Computed values

Crystal & Symmetry & Case & Theory & Remark & Result & observed \\
\hline
CdSn$_{5}$S$_{6}$ & Pm, No. 6 & (010) biaxial strain, ε = -1.5% & r2SCAN+rVV10 & - & hole effective mass m$_{h}$* harmonically averaged over directions 0.278 m0; elastic strain energy 2.123 meV atom⁻¹; mean in-plane stress (negative in compression) -0.996 GPa & - \\
titanium(IV) oxide(B) & - & (001) biaxial strain, ε = +1.5% & Buckingham (force field) & - & elastic strain energy 6.116 meV atom⁻¹; mean in-plane stress (negative in compression) 5.307 GPa & - \\
beta-indium sesquiselenide & R$\bar{3}$m, No. 166 & - & r2SCAN+D3(BJ) & - & formation enthalpy -0.7 eV per atom & In2Se3 (phase not stated): formation enthalpy -345.6 kJ/mol (298 K) \\
rock-salt lead monotelluride & Fm$\bar{3}$m, No. 225 & under uniaxial strain of +2.4% in the [001] direction & GGA-PBEsol & - & ρ 8.185 g cm⁻³; average nearest-neighbor distance 3.212 Å; shortest Pb–neighbor distance in the first coordination shell 3.212 Å; longest Pb bond length in the first coordination shell 3.292 Å; average transverse strain -0.086 % & unstrained PbTe (rock-salt, Fm-3m): density 8.22 g/cm³ \\
SnSi$_{4}$C$_{5}$ & R3m, No. 160 & (0001) biaxial strain, ε = +3% & HSE & - & calculated lowest direct bandgap 3.518 eV & - \\
ZrTiFe2H2 & Amm2 & - & GGA-PBEsol & - & net spin moment 0.0 Bohr magnetons per atom & - \\
MoSSe & - & freestanding sheet, biaxial in-plane strain ε = -2% & PBE+SOC & - & calculated energy band gap 1.5 eV & - \\
InAlS$_{3}$ & Cm, No. 8 & - & HSE06@PBE & - & calculated energy band gap 2.4 eV & - \\
GaAlO$_{3}$ & Pm$\bar{3}$m, No. 221 & in the unit cell of InAlO$_{3}$ & GGA-PBEsol & - & density of electronic states g(E) within roughly 0.2 eV on either side of the Fermi level 0.439 states/eV per atom; arithmetic mean of the Voigt and Reuss shear moduli 63.57 GPa; Hill-averaged Young's modulus 168.2 GPa; elastic stiffness constant C$_{11}$ 250.3 GPa; elastic stiffness constant C$_{12}$ 113.0 GPa; elastic stiffness constant C$_{44}$ 60.39 GPa & - \\
Na$_{2}$TaNbAs$_{4}$ & C2/m, No. 12 & - & PET-OMat-S (machine-learned potential) & doubtful: it relaxed to a cell whose proportions differ from the given one's by over 8%; without LO-TO splitting & maximum zone-center phonon frequency (no LO-TO splitting) 245 cm^-1 & - \\
Ba$_{3}$HfPb$_{2}$O$_{9}$ & Amm2, No. 38 & in the unit cell of Ba$_{3}$HfTi$_{2}$O$_{9}$ & GGA-PBEsol & - & calculated energy band gap 0.5 eV & - \\
nickel(IV) oxide (NiO$_{2}$) & Cmcm, No. 63 & in the unit cell of CuO$_{2}$ & GGA-PBE & - & density of electronic states g(E) within roughly 0.2 eV on either side of the Fermi level 0.627 states/eV per atom & - \\
yttrium orthoniobate (YNbO$_{4}$) & P$\bar{4}$m2, No. 115 & - & SevenNet-0 (machine-learned potential) & - & average volume per atom 12 Å^3/atom & YNbO4 (C2/c): volume 12.22 Å³/atom (diffraction) \\
HfO2 & P42/nmc & - & GW (G₀W₀@PBE) & - & calculated energy band gap 6.4 eV & HfO2 (phase not stated): band gap 5.55 eV \\
Ge$_{3}$Si$_{3}$N$_{8}$ & Cc, No. 9 & shear strain of +3% between the [010] and [001] directions & PET-MAD-S 1.6 (machine-learned potential) & - & elastic strain energy 3.429 meV atom⁻¹; τ$_{shear}$ 3.220 GPa & - \\
strontium titanium oxide (SrTiO$_{3}$) & R3m, No. 160 & (11$\bar{2}$0) biaxial strain, ε = +2.25% & GGA-PBE & - & mean in-plane stress (negative in compression) 5.175 GPa & - \\